NiS3 (P1, no. 1) / DFT (PBE) / magnetic moment per atom 0.0 μB/atom
LiAl11P10Te2 (P1) / r2SCAN meta-GGA / magnetic moment per atom 0.0 μB/atom
F4KNi (P-62m, no. 189) / r2SCAN+U / magnetic moment per atom 0.0 μB/atom
KIrGe4 (I4/mcm) / r2SCAN meta-GGA / magnetic moment per atom 0.0 μB/atom
Co2FeNiSe8 (P-1, no. 2) / r2SCAN+rVV10 / magnetic moment per atom 0.3 μB/atom
F6KMoNi (F-43m, no. 216) / r2SCAN+U / magnetic moment per atom 0.6 μB/atom
Ni5Pt4V3 (I4/mmm, no. 139) / r2SCAN meta-GGA / magnetic moment per atom 0.0 μB/atom
Fe4O17Rb13 (P1, no. 1) / HSE06 hybrid DFT / magnetic moment per atom 0.1 μB/atom
LiTe2Y (Fm-3m, no. 225) / DFT (PBE) / magnetic moment per atom 0.0 μB/atom
calcium peroxide (P6/mmm, no. 191) / DFT (PBE) / magnetic moment per atom 0.0 μB/atom
O8P4SrV2 (C2/m, no. 12) / r2SCAN+U / magnetic moment per atom 0.0 μB/atom
Gd2Pb (P63/mmc) / DFT (PBE) / magnetic moment per atom 5.2 μB/atom
As2Fe3Li (P4mm, no. 99) / r2SCAN meta-GGA / magnetic moment per atom 0.2 μB/atom
Sr2Au5Cd12 (R-3m) / r2SCAN meta-GGA / magnetic moment per atom 0.0 μB/atom
O2PtRb2 (Immm, no. 71) / HSE06 hybrid DFT / magnetic moment per atom 0.0 μB/atom
ytterbium oxychloride (Pmmn, no. 59) / r2SCAN+rVV10 (remark: the magnetic order is undecided) / magnetic moment per atom 0.3 μB/atom; vs lab value: YbOCl (layered trigonal R-3m): saturation moment per atom = 0.5333 μB (single crystal, in a saturating field, along c, 1.8 K, vibrating sample magnetometry)
CsLuHf2O6 (P-3m1) / r2SCAN+rVV10 / magnetic moment per atom 0.0 μB/atom
CuSb4Tm2 (P-4m2, no. 115) / r2SCAN meta-GGA (remark: 4f moments left out) / magnetic moment per atom 0.0 μB/atom
Ag2Cs2F9 (I4/m, no. 87) / r2SCAN meta-GGA / magnetic moment per atom 0.1 μB/atom
CCa2SbSc (P4/mmm, no. 123) / r2SCAN+rVV10 / magnetic moment per atom 0.0 μB/atom
YbLu2F8 (Cm) / r2SCAN meta-GGA / magnetic moment per atom 0.0 μB/atom
B8CrMn (P21212, no. 18) / DFT (PBE) / magnetic moment per atom 0.0 μB/atom
Cl3O3TlY2 (P-3m1, no. 164) / r2SCAN+rVV10 / magnetic moment per atom 0.0 μB/atom
Ag2Cl3ITl2 (Fmm2, no. 42) / r2SCAN+rVV10 / magnetic moment per atom 0.0 μB/atom